DFT results

| compound | symmetry | case | method | remark | result | measured |
|---|---|---|---|---|---|---|
| NiCu | C2/m | (001) face, 12.6 Å film | AM05 | - | work function 4.52 eV | - |
| YInGeSiO7 | P1 | - | PBE | - | volume 13.4 Å^3/atom | - |
| MgO | Fm-3m | - | HSE06@PBE | - | calculated VBM–CBM gap 6.24 eV | band gap 7.83 eV |
| In3Ga2Al3N8 | P3m1 | neutral vacant nitrogen site (site 6 of 8), 48-atom cell, from the pure elements | PET-OMat-S (machine-learned potential) | - | formation enthalpy 2.38 eV | - |
| Si5C3 | Cm | - | PBEsol | - | lattice parameter a 10.65 Å; lattice parameter b 3.187 Å; c-axis lattice parameter 5.979 Å; D_calc 2.919 g/cm3; average nearest-neighbor distance ⟨dNN⟩ 1.848 Å; β (conventional cell) 98.54 degrees | - |
| brucite (MgH2O2) | - | - | PBE+D3(BJ) | - | enthalpy of formation -1.78 eV/atom | formation enthalpy -924.54 kJ/mol (298.15 K) |
| SiC | P63/mmc | neutral C vacancy, 36-atom cell | revPBE | doubtful | density of states within about 0.4 eV of the Fermi energy 0.084 states/eV per atom | - |
| Ga2AsSb | P3m1 | (11-20) face, 4.2 Å film | PBE | - | valence band maximum below the vacuum level 5.24 eV | - |
| WVS3Te | Pmn21 | free-standing 2D crystal, 2 layers | PBE+D3(BJ) | - | cleavage energy Ecl 0.65 J/m2 | - |
| tungsten diselenide | P63/mmc | neutral selenium antisite on the tungsten site, under -1.2% of biaxial strain in the (0001) plane, 24-atom cell | PBE+D3(BJ) | - | mean outward displacement of first-shell atoms from the defect site 0.082 Å; maximum atomic displacement in the host lattice 0.154 Å | - |
| Ti2SiGe | Pmmm | neutral hydrogen at an interstitial site, 32-atom cell, from the pure elements | MACE-MPA-0 (machine-learned potential) | - | formation enthalpy 0.59 eV | - |
| FeSi-type ruthenium monosilicide | P213 | (001) face, 4.7 Å film | rSCAN | - | work function 4.65 eV | - |
| zinc-blende aluminum arsenide | - | - | HSE06 | - | calculated maximum bandgap in the neighbourhood of the Fermi energy 2.471 eV; calculated energy gap between occupied and unoccupied states 2.471 eV | band gap 2.15 eV (300 K) |
| InAlS3 | R32 | zinc-for-indium substitution, 1 in 6 | PBE | - | substitution energy E_sub 1.07 eV | - |
| Co3Pt2Cu3 | P-4m2 | Ir substituting for Pt (next to 4 Co and 8 Cu), 25% Ir | PBE | - | lattice parameter a 3.709 Å; c-axis lattice parameter 7.318 Å; average distance from the impurity site to the 12 nearest atoms 2.610 Å; volume change per atom -0.452 % | - |
| α-Ga2O3 | R-3c | - | PBE | doubtful: it includes the strain energy of another functional's geometry | enthalpy of formation -1.80 eV/atom | Ga2O3 (C2/m): formation enthalpy -1083.3 kJ/mol (298 K) |
| PbSe | - | sheet | r²SCAN | - | valence band maximum below the vacuum level 4.51 eV | - |
| PtSSe | - | free-standing 2D crystal | HSE06 | - | calculated VBM–CBM gap 2.30 eV | - |
| orthorhombic tridymite (silica) | C2221 | (110) face, 4.4 Å film | HSE06@PBE | - | E_vac − E_CBM 2.41 eV | SiO2 (phase not stated): electron affinity 0.9 eV |
| InGa3Se2S2 | P3m1 | neutral indium antisite on the gallium site (next to 1 In and 3 S), 32-atom cell | HSE06@PBE | - | calculated maximum bandgap in the neighbourhood of the Fermi energy 1.600 eV; calculated energy gap between occupied and unoccupied states 1.600 eV | - |
| CaMnSi | P4/nmm | - | MACE-MPA-0 (machine-learned potential) | doubtful: it relaxed to a cell whose proportions differ from the given one's by over 8% | volume 20.8 Å^3/atom | volume 20.82 Å³/atom (diffraction) |
| ScInN2 | P3m1 | - | PBE | - | calculated maximum bandgap in the neighbourhood of the Fermi energy 1.179 eV; calculated energy gap between occupied and unoccupied states 1.179 eV | - |
| Cd2Zn2S3Se | Pm | - | r²SCAN | - | lattice parameter a 6.968 Å; lattice parameter b 4.026 Å; c-axis lattice parameter 7.015 Å | - |
| delafossite PdCoO2 | R-3m | (11-20) face, 8.6 Å film | RPBE | - | work function 4.28 eV | PdCoO2 (R-3m): work function 7.8 eV (single crystal, (0001) face, scanning tunnelling microscopy) |